DFT results

HSE06 gives SnBePSb (Cc, monoclinic) a frequency of the lowest Γ-point optical mode (negative values denote imaginary frequencies) of 76.80 1/cm.

PET-MAD-S 1.6 (machine-learned potential) gives Bi2Mg7 (P-31m, trigonal) a frequency of the lowest Γ-point optical mode (negative values denote imaginary frequencies) of 44.53 1/cm.

rigid-ion Morse (force field) gives Ba3ZrTi2O9 (Amm2) (at 3 GPa) a V/N of 13.2 Å^3/atom.

r2SCAN gives ordered TaMo0.5W0.5Co4 (P-4m2, tetragonal) a V/N of 12.0 Å^3/atom.

HSE06 predicts that Ba3GeTe4 (P4/mmm, tetragonal) has a computed lowest direct band-gap energy E_dir of 1.669 eV and a median photon energy of the optical transitions of 3.583 eV.

PBEsol predicts that NiAu9Ta2 (P4/mmm, tetragonal) has a ΔEf of 0.17 eV/atom.

r2SCAN predicts that W2SnHfO10 (Cm, monoclinic) (constrained to the HfVW2O10 lattice) has a mean distance to the closest neighbouring atom of 1.866 angstrom and an average distance from the Sn site to its 5 nearest neighbors of 1.975 angstrom.

PBEsol predicts that Sn2CuAs3 (Cc, monoclinic) (+3% [100]/[010] shear strain) has a strain energy of 2.159 meV per atom and a shear component of the stress tensor of 0.913 GPa.

PBEsol predicts that Al4AgNiCo2 (Pmm2, orthorhombic) (constrained to the Co2NiCuAl4 lattice) has a D(E) averaged from about 0.2 eV below to about 0.2 eV above EF of 0.434 states/eV per atom, a G_VRH of 91.91 GPa, a Hill Young's modulus EH of 241.4 GPa, a Poisson's ratio (Hill) of 0.313, a longitudinal sound velocity vl (polycrystalline) of 6.984 km/s and a vt (polycrystal) of 3.641 km/s.

HSE06 predicts that NbAu (P4/mmm) has a D(E) averaged from about 0.2 eV below to about 0.2 eV above EF of 0.499 states/eV per atom and an average band velocity magnitude at EF of 8.369 10⁵ m/s.

B3LYP predicts that ordered CdS0.5Se0.25Te0.25 (P-4m2, tetragonal) has a computed Eg of 1.60 eV.

PBEsol gives Sn2InPd9 (P4/mmm, tetragonal) a V/N of 15.7 Å^3/atom.

r2SCAN predicts that BiAlO3 (C2/m, monoclinic) (-1% isotropic strain within the (001) plane) has a mh* (harmonic average over directions) of 1.502 mₑ, a median photon energy of the optical transitions of 6.927 eV, a strain energy of 1.386 meV per atom and a mean biaxial stress (tension positive) of -1.588 GPa.

rev-vdW-DF2 gives Mo2WVSe5Te3 (Pm) (at 4.5 GPa) a computed Eg of 0.00 eV.

HSE06 gives HfAu4Cd (C2/m) a ΔEf of -0.39 eV/atom.

PBEsol gives Ni12CoFe3 (P4/mmm, tetragonal) a ΔEf of -0.05 eV/atom.

PET-MAD-S 1.6 (machine-learned potential) predicts that RaSiCl6 (R-3, rhombohedral) has a G_VRH of 11.40 GPa, a Hill Young's modulus EH of 28.95 GPa, an elastic tensor component C11 of 27.05 GPa, an elastic tensor component C12 of 7.79 GPa, an elastic tensor component C13 of 17.48 GPa and an elastic tensor component C33 of 80.94 GPa.

HSE06+D3(BJ) predicts that C6H6N2O2Te (P-1) (at 2 GPa) has a computed Eg of 2.86 eV.

r²SCAN-L gives FeMo4 (I4/m, tetragonal) a magnetization M of 0.48 μ_B/atom.

PBEsol predicts that GaNi12Fe2Ge (I4/mmm, tetragonal) has a magnetization M of 0.69 μ_B/atom.

TPSS predicts that Ge2BiO3 (C2/m) (remark: doubtful: it includes the strain energy of another functional's geometry) has a ΔEf of -1.07 eV/atom.

PBEsol predicts that InAg6Mg5 (Immm, orthorhombic) has a D(E) averaged from about 0.4 eV below to about 0.4 eV above EF of 0.262 states/eV per atom.

MS0 gives Ge2H6O2S (Cmcm, orthorhombic) (under uniaxial strain of -2.25% in the [010] direction, other dimensions fixed) an average electron effective mass of 0.79 mₑ.

PBEsol predicts that MoCuF6 (P-3, trigonal) has a calculated density of 4.238 g/cm³, a mean distance to the closest neighbouring atom of 1.919 angstrom, a unit-cell parameter a of 5.303 angstrom and a c of 13.20 angstrom.

PBEsol+SOC predicts that Ni4BaO8 (R-3m, rhombohedral) has a D(E) averaged from about 0.4 eV below to about 0.4 eV above EF of 0.606 states/eV per atom, a largest local magnetic moment (spin contribution) of 1.068 Bohr magnetons and a maximum magnitude of the site-projected orbital moment of 0.081 Bohr magnetons.

MACE-MPA-0 (machine-learned potential) gives wurtzite-stannite Cu2HgGeS4 (Pmn21) (+1.5% biaxial strain in the (010) plane) a V/N of 20.9 Å^3/atom. Experiment gives unstrained Cu2HgGeS4 (I-42m) a volume of 19.84 Å³/atom (diffraction).

WC predicts that Si4Se5O (C2/m) has a D(E) averaged from about 0.2 eV below to about 0.2 eV above EF of 0.323 states/eV per atom.

PBEsol+DMFT predicts that Ba2MnZnO2SeS (P3m1) (on the lattice of Sr2MnZnO2SeS) has a maximum long-time d-shell magnetic moment in the paramagnetic phase of 4.754 Bohr magnetons and a highest instantaneous on-site magnetic moment of the d electrons of 4.780 Bohr magnetons.

MACE-MPA-0 (machine-learned potential) predicts that CsGdTe2 (P63/mmc) has a V/N of 41.2 Å^3/atom.

non-SCC DFTB+LJ (tight binding) predicts that C14H10 (P21) (at 2 GPa) has a computed lowest direct band-gap energy E_dir of 3.400 eV.

PBEsol predicts that InCoMn2 (F-43m, cubic) (biaxially strained by +2.4% in the (001) plane, cell otherwise fixed) (remark: doubtful) has a D(E) averaged from about 0.2 eV below to about 0.2 eV above EF of 0.721 states/eV per atom, an average band velocity magnitude at EF of 1.837 10⁵ m/s, a spin polarization P close to the Fermi level of -2.80 %, a largest local magnetic moment (spin contribution) of 3.235 Bohr magnetons, a strain energy of 12.37 meV per atom and a mean biaxial stress (tension positive) of 5.579 GPa.

LDA+SOC gives Al5CoTi2 (P4/mmm, tetragonal) (P = 3 GPa) a D(E) averaged from about 0.2 eV below to about 0.2 eV above EF of 0.675 states/eV per atom, a largest local magnetic moment (spin contribution) of 0.269 Bohr magnetons and a maximum magnitude of the site-projected orbital moment of 0.020 Bohr magnetons.